DFT results

crystal & symmetry & case & lab value & method & remark & result \\
\hline
Ba₂TiSnO₆ & P4/mmm & +2% biaxial strain in (110), no Poisson relaxation & - & SCAN & - & theoretical band gap 2.5 eV \\
rock-salt NbC & Fm-3m & - & volume = 11.16 Å³/atom (diffraction) & revPBE & - & mean atomic volume 11 A^3/atom \\
Ba₂SrO₃ & P3̄m1 & P = 3 GPa & - & PBE & without LO-TO splitting & highest-frequency Γ mode without LO–TO splitting 410 cm-1 \\
cubic Ag₂O & - & - & band gap = 1.2 eV (300 K) & r²SCAN & - & theoretical band gap 0.2 eV \\